DFT results

Task: estimate the DD-PBE0 result for Ga3P2Sb (I-4m2, #119) (at 1.5 gigapascals).
Answer: calculated smallest direct gap 0.938 eV
Measurements on Ga3P2Sb (alloy, F-43m) find a band gap of 1.7 eV (film, spectroscopic ellipsometry).

Q: What does r²SCAN give for BaTa2As2O11 (R-3m) (+2.4% biaxial strain in the (11-20) plane) (remark: doubtful: two programs disagree under PBEsol)?
A: The shortest distance from O to its first shell of neighbours is 1.653 Å.

Q: What does GGA-PBEsol give for B4PAs2Sb (Pmm2, #25)?
A: The transverse speed of sound in a polycrystal is 4.856 km/s and the elastic Debye temperature is 658.4 K.

Q: What does HSE give for KCsSe (P4_2/mmc, #131) (in the CsKS lattice)?
A: The calculated smallest direct gap is 2.809 eV.

Q: What does GGA-PBEsol give for CaGeF6 (R-3m, #166)?
A: The electron effective mass is 0.57 electron masses.

Task: estimate the HSE result for ZrHfBa2O6 (Fm-3m, #225) (biaxial ε∥ = -2%, (001) plane).
Answer: calculated band gap 4.9 eV

Q: What does HSE give for ordered Sc0.25Al0.75N (Amm2, #38)?
A: The density is 3.210 g/cm³, the mean distance to the nearest neighbour is 1.896 Å, the lattice constant a is 3.188 Å, the lattice constant b is 7.568 Å, the lattice constant c is 7.800 Å and the mean distance from Al to its 4 nearest neighbours is 1.908 Å.

Q: What does PET-OMat-S (machine-learned potential) give for InBa2Si3 (Cm, #8) (remark: without LO-TO splitting)?
A: The highest zone-center phonon is 333 cm⁻¹.

Task: estimate the r²SCAN result for AgRbH2I4 (I222, #23).
Answer: volume 35 Å³ per atom

Q: What does PBEsol+DMFT give for AuRhSr2N (P4/mmm, #123)?
A: The calculated band gap is 0.0 eV.

Task: estimate the r²SCAN result for Ag3Cu2In (P-6m2).
Answer: volume 16 Å³ per atom

Task: estimate the r²SCAN result for CdSe (Fm-3m, #225) (biaxial ε∥ = -2.4%, (110) plane).
Answer: volume 22 Å³ per atom
When unstrained CdSe (P63mc) is measured, the volume is 28.05 Å³/atom (diffraction).

Task: estimate the r²SCAN result for Zr3Mg (Pmmn, #59).
Answer: formation energy 0.0 eV per atom

Q: What does BEEF-vdW give for Sc3AsS2 (P-3m1, #164)?
A: The formation energy is -1.7 eV per atom.

Q: What does PET-OMat-S (machine-learned potential) give for ZnAl4As4S (R3m) (+0.8% biaxial strain in the (0001) plane)?
A: The volume is 23 Å³ per atom.

Q: What does PBEsol+SOC give for MnPtO4 (I41md) (remark: not the ground state)?
A: The magnetic moment is 0.5 μB per atom.

Q: What does AM05 give for BaSi2 (P6/mmm, #191) (under uniaxial strain of -1% in the [11-20] direction)?
A: The calculated band gap is 0.0 eV.
Measurements on unstrained BaSi2 (Pnma) find a band gap of 1.24 eV (diffuse reflectance).

Q: What does r²SCAN give for Ni2ZnCa2 (Immm, #71) (biaxial ε∥ = +1.6%, (100) plane)?
A: The longest distance from Zn to its first shell of neighbours is 2.455 Å and the strain normal to the (100) plane is -1.425 %.

Task: estimate the GFN1-xTB (tight binding) result for GeSi6C (P3m1, #156) (+1.5% (0001) biaxial strain, out-of-plane dimension fixed) (remark: without LO-TO splitting).
Answer: highest zone-center phonon 508 cm⁻¹

Q: What does SevenNet-l3i5 (machine-learned potential) give for Cu2ScMg (Fm-3m, #225) (biaxial ε∥ = -1%, (111) plane)?
A: The energy relative to the unstrained cell is 1.415 meV/atom and the mean in-plane stress, positive in tension is -1.421 GPa.

Q: What does HISS give for SnRh2Ti (I4/mmm, #139)?
A: The density of states within about 0.2 eV of the Fermi level is 0.086 states/eV per atom.

Q: What does HSE give for infinite-layer NiLaO2 (-2.4% (001) biaxial strain, out-of-plane dimension fixed) (remark: doubtful; without LO-TO splitting)?
A: The highest zone-center phonon is 633 cm⁻¹.

Q: What does PET-OMat-S (machine-learned potential) give for SnAg2CoSe4 (I-4, #82) (remark: not the ground state)?
A: The shear modulus (Hill average) is 16.39 GPa, the Young's modulus (Hill average) is 44.67 GPa, the elastic constant C11 is 67.99 GPa, the elastic constant C12 is 48.39 GPa, the elastic constant C13 is 47.27 GPa and the elastic constant C33 is 66.09 GPa.

Q: What does r²SCAN+D3(BJ) give for AlIn3P2As2 (Amm2, #38) (under uniaxial strain of +1% in the [001] direction)?
A: The volume is 25 Å³ per atom.

Q: What does GGA-PBEsol give for ZnGaCu (P4/nmm, #129) (in the CuGaAl lattice)?
A: The resistivity from phonons at 300 K (in the basal plane) is 6.020 μΩ cm, the resistivity from phonons at 300 K (along c) is 7.259 μΩ cm, the electron-phonon coupling constant λ is 0.459 and the electrons' mean free path at 300 K is 12.70 nm.

Task: estimate the rVV10 result for RbHI2 (C2/c, #15).
Answer: bulk modulus 10 GPa

Q: What does HSE give for PdPtRhTa (I-4m2, #119)?
A: The density of states within about 0.2 eV of the Fermi level is 0.395 states/eV per atom and the mean Fermi velocity is 5.687 10⁵ m/s.

Q: What does HSE12s give for rutile SnO2 (P4_2/mnm, #136)?
A: The volume is 12 Å³ per atom.
Experiment gives SnO2 (P42/mnm) a volume of 11.91 Å³/atom (diffraction).

Q: What does GGA-PBEsol give for AuIrHf4 (P4/mmm, #123) (under uniaxial strain of +3% in the [001] direction)?
A: The volume is 19 Å³ per atom.

Q: What does HSE give for wurtzite MgTe (under uniaxial strain of -3% in the [11-20] direction)?
A: The calculated smallest direct gap is 3.214 eV, the energy relative to the unstrained cell is 3.712 meV/atom and the uniaxial stress, positive in tension is -1.181 GPa.
As measured, unstrained MgTe (β, wurtzite, P63mc) has a band gap of 3.49 eV (direct).

Task: estimate the HSE result for ScInN2 (P4/nmm) (+0.75% biaxial strain in the (001) plane).
Answer: calculated smallest direct gap 1.728 eV

Task: estimate the mBEEF result for Zn2Be3S3Se2 (R3m, #160).
Answer: formation energy -0.9 eV per atom